Computed values

Calculations on ZnB12O24H10 (space group P21/c, #14) with revPBE+D3 yield a formation enthalpy of -1.85 eV/atom.
With B3LYP, we obtain for sulvanite VCu3S4 (space group P-43m, #215) a calculated band-gap energy of 2.38 eV. In the lab, it shows a band gap of 1.3 eV (infrared absorption edge).
With GGA-PBEsol, we obtain for cubic perovskite IrBaO3 a mean atomic volume of 12.8 A^3/atom. Measurements on it find a volume of 13.79 Å³/atom (diffraction).
With optB88-vdW, we obtain for chalcopyrite ZnGeP2 a formation enthalpy of -0.24 eV/atom. In the lab, ZnGeP2 (I-42d) shows a formation enthalpy of -96.7 kJ/mol.
Calculations on Cs2Hg3I8 (space group Cm) with GGA-PBEsol yield a formation enthalpy of -0.70 eV/atom.
Calculations on CuBaSeF (space group P4/nmm, #129) with r²SCANh yield a calculated min. direct gap of 2.44 eV. In the lab, it shows a band gap of 3.0 eV (P4/nmm, 298 K, bulk, undoped).
With revTPSS, we obtain for KInS2 (space group C2/c) a formation enthalpy of -0.99 eV/atom.
Calculations on chalcopyrite GaAgS2 (space group I-42d, #122) with vdW-DF3-opt2 yield a mean atomic volume of 21.6 A^3/atom. In the lab, it shows a volume of 21.15 Å³/atom (diffraction).
Calculations on spinel Cr2MnS4 with r²SCAN0 yield a calculated band-gap energy of 2.89 eV.
Calculations on Cd6Yb (space group I23, #197) with LDA yield a lattice constant a of 15.168 Å. When it is measured, a = 15.638 Å (diffraction).
Calculations on PbCrO4 (space group P21/c) with PBE, Reuss's bound, as under hydrostatic pressure yield a bulk modulus B_0 of 27 GPa. Measurements on it find a bulk modulus of 57 GPa (powder, 295 K, X-ray diffraction in a diamond cell).
With PBE0, we obtain for inverse spinel Fe2MgO4 (space group Imma, #74) (remark: in the model cell's axes, which needn't be the real crystal's) an elastic stiffness c11 of 316 GPa, an elastic stiffness c12 of 105 GPa, an elastic stiffness c13 of 139 GPa, an elastic stiffness c33 of 275 GPa, an elastic stiffness c44 of 104 GPa and an elastic stiffness c66 of 64.8 GPa.
Calculations on Cu2ZnGeSe4 (space group I-4) with r²SCAN yield a formation enthalpy of -0.44 eV/atom.
Calculations on zircon (ZrSiO4) with GGA-PBEsol yield a mean atomic volume of 10.9 A^3/atom. Experimentally, it has a volume of 10.88 Å³/atom (diffraction).
With r²SCAN+D4, we obtain for PbFe12O19 (space group P63/mmc) a mean atomic volume of 10.7 A^3/atom. Experimentally, it has a volume of 10.44 Å³/atom (diffraction).
With revPBE, we obtain for orthorhombic Sb2Se3 (space group Pnma, #62) (remark: it relaxed far from the starting structure) a mean atomic volume of 41.1 A^3/atom. In the lab, Sb2Se3 (Pnma) shows a volume of 27.09 Å³/atom (diffraction).
Calculations on cubanite (Fe2CuS3) with r²SCANh yield a lattice constant a of 6.251 Å, a b of 11.121 Å and a unit-cell edge length c of 6.481 Å. In experiments on it, a = 6.226, b = 11.102, c = 6.455 Å (diffraction, on the paper's own axes).
Calculations on SnIrZr (space group P-62c, #190) with vdW-DF2 yield a mean atomic volume of 21.0 A^3/atom. Experimentally, SnIrZr (P-62m) has a volume of 18.88 Å³/atom (diffraction).
Calculations on Nb2Tl4S11 (space group P-1, #2) with HSE yield a formation enthalpy of -0.63 eV/atom.
Calculations on Rb4GeP4S12 (space group C2/c, #15) with HSE yield a mean atomic volume of 30.1 A^3/atom. When it is measured, the volume is 27.35 Å³/atom (293 K, diffraction).
Calculations on MgS (space group F-43m, #216) (single point on the r2SCAN geometry) with DD-RSH-CAM yield a calculated band-gap energy of 5.60 eV.
Calculations on Ba (space group Im-3m) with PBE+D3 yield a lattice constant a of 4.923 Å. Experiment gives it a = 5.013 Å (bcc).
With B3LYP, we obtain for orthorhombic FeYbO3 a calculated band-gap energy of 3.26 eV. Measurements on FeYbO3 (Pnma) find an optical gap of 2.1 eV (orthorhombic).
With PBEsol+U, we obtain for perovskite MnRbF3 (remark: on the crystal relaxed again in that, with a U of 3.9 eV on Mn) a static dielectric constant of 9.3. Experimentally, it has a static permittivity of 7.1 (single crystal, infrared reflectivity at room temperature).